crystal	symmetry	system	lab value	theory	remark	result
orthorhombic Pd₃Pt₂CoMn₂	Amm2, no. 38	-	-	PET-OMat-S (machine-learned potential)	-	softest optical mode frequency at q = 0 (negative if unstable) 80.64 cm⁻¹
rhombohedral Al₂Cu₄Ni	R3̄m, no. 166	-	-	EAM (force field)	doubtful: it relaxed to a cell whose proportions differ from the given one's by over 8%	softest optical mode frequency at q = 0 (negative if unstable) 35.66 cm⁻¹
GeC	P63/mmc	-3.6% uniaxial strain along [0001], other dimensions held	-	vdW-DF2	-	softest optical mode frequency at q = 0 (negative if unstable) 39.24 cm⁻¹
triclinic HgCdMg₄Te₆	P1, no. 1	-	-	MACE-MPA-0 (machine-learned potential)	-	softest optical mode frequency at q = 0 (negative if unstable) 27.38 cm⁻¹
Pb2NbIrO6	Fm-3m	-	-	BLYP	-	softest optical mode frequency at q = 0 (negative if unstable) -129.5 cm⁻¹
orthorhombic Ga₂InScS₆	Imm2, no. 44	-	-	MACE-MPA-0 (machine-learned potential)	-	softest optical mode frequency at q = 0 (negative if unstable) -102.2 cm⁻¹
trigonal Ag₂ErLaSi₂	P3̄m1, no. 164	-	-	PET-OMat-S (machine-learned potential)	-	softest optical mode frequency at q = 0 (negative if unstable) -86.44 cm⁻¹
w-InN	-	+2.25% biaxial strain in the (0001) plane, other dimensions held	-	DFT-r2SCAN	-	softest optical mode frequency at q = 0 (negative if unstable) 90.39 cm⁻¹
monoclinic HfGeSi₄N₈	Pm, no. 6	-	-	GFN1-xTB (tight binding)	-	softest optical mode frequency at q = 0 (negative if unstable) 32.77 cm⁻¹
rhombohedral In₄Ca₃O₉	R32, no. 155	-	-	SevenNet-l3i5 (machine-learned potential)	-	softest optical mode frequency at q = 0 (negative if unstable) -96.21 cm⁻¹
K2LaNb5O15	P4/mbm	-1.2% biaxial strain in the (001) plane	-	DFT-r2SCAN	-	softest optical mode frequency at q = 0 (negative if unstable) -232.1 cm⁻¹; one-third of the trace of the high-frequency dielectric tensor 5.413; static refractive index n(0) averaged over directions 2.327; birefringence n_∥ − n_⊥ relative to the optic axis 0.061
HfS5	Cmcm	-	-	MACE-MPA-0+D3(BJ) (machine-learned potential)	-	softest optical mode frequency at q = 0 (negative if unstable) -175.8 cm⁻¹
tetragonal NiPdZr₄	I422, no. 97	-	-	PET-OMat-S (machine-learned potential)	-	softest optical mode frequency at q = 0 (negative if unstable) 85.69 cm⁻¹
trigonal NbHf₃C₂Si₂	P3m1, no. 156	-	-	PET-OMat-S (machine-learned potential)	-	softest optical mode frequency at q = 0 (negative if unstable) 68.11 cm⁻¹
tetragonal ordered AlP₀.₅As₀.₅	P4̄m2, no. 115	-	-	DFT-r2SCAN	-	softest optical mode frequency at q = 0 (negative if unstable) 94.58 cm⁻¹
tetragonal ordered HgS₀.₅Se₀.₂₅Te₀.₂₅	I4̄2m, no. 121	-	-	Stillinger-Weber (force field)	-	softest optical mode frequency at q = 0 (negative if unstable) 65.11 cm⁻¹
Y3Co3Sn	Cmcm	-	-	MACE-MPA-0 (machine-learned potential)	-	softest optical mode frequency at q = 0 (negative if unstable) 51.98 cm⁻¹
tetragonal Co₂BaSi₂	I4/mmm, no. 139	-	-	PET-OMat-S (machine-learned potential)	-	softest optical mode frequency at q = 0 (negative if unstable) 110.3 cm⁻¹
orthorhombic Au₅Fe	Cmmm, no. 65	-	-	PET-OMat-S (machine-learned potential)	not the ground state	softest optical mode frequency at q = 0 (negative if unstable) 57.69 cm⁻¹
urea phase IV (CH₄N₂O)	-	-	-	rVV10	-	softest optical mode frequency at q = 0 (negative if unstable) 96.80 cm⁻¹
tetragonal ZnMo₈	I4/mmm, no. 139	-	-	PET-OMat-S (machine-learned potential)	-	softest optical mode frequency at q = 0 (negative if unstable) 109.9 cm⁻¹
rhombohedral Mo₂TaC₂	R3̄m, no. 166	-	-	SevenNet-l3i5 (machine-learned potential)	-	softest optical mode frequency at q = 0 (negative if unstable) 115.5 cm⁻¹
cubic RuNb₇	Im3̄m, no. 229	-	-	DFT-HSE06	-	softest optical mode frequency at q = 0 (negative if unstable) 98.95 cm⁻¹
orthorhombic Ga₂Fe	Fddd, no. 70	-	-	PET-OMat-S (machine-learned potential)	-	softest optical mode frequency at q = 0 (negative if unstable) 61.40 cm⁻¹
orthorhombic CoMn₄Ge	Cmmm, no. 65	-	-	DFT-PBEsol	doubtful	softest optical mode frequency at q = 0 (negative if unstable) 154.2 cm⁻¹
trigonal HfCr₄Se₈	P3̄m1, no. 164	-	-	SevenNet-l3i5 (machine-learned potential)	-	softest optical mode frequency at q = 0 (negative if unstable) 44.51 cm⁻¹
tetragonal Cd₂CoMn	P4/mmm, no. 123	-	-	DFT-PBEsol	-	softest optical mode frequency at q = 0 (negative if unstable) 105.0 cm⁻¹
β-Li₃PO₄	Pmn2₁, no. 31	-3% uniaxial strain along [100]	unstrained Li3PO4 (Pmn21): refractive index = 1.567 (at 589 nm, greatest principal value, optical mineralogy)	DFT-PBEsol	-	softest optical mode frequency at q = 0 (negative if unstable) 151.4 cm⁻¹; one-third of the trace of the high-frequency dielectric tensor 2.582; static refractive index n(0) averaged over directions 1.607
VMnFeGa	F-43m	-	-	rVV10	-	softest optical mode frequency at q = 0 (negative if unstable) 207.4 cm⁻¹
cubic TiCaS₃	Pm3̄m, no. 221	-	-	DFT (LDA)	-	softest optical mode frequency at q = 0 (negative if unstable) -95.18 cm⁻¹
triclinic C₁₁H₁₂FIN₄O₃	P1, no. 1	at 0.5 GPa	-	rVV10	-	softest optical mode frequency at q = 0 (negative if unstable) 46.98 cm⁻¹
rhombohedral NiCo₆Fe₂Y₃	R3̄m, no. 166	-	-	PET-OMat-S (machine-learned potential)	-	softest optical mode frequency at q = 0 (negative if unstable) 78.60 cm⁻¹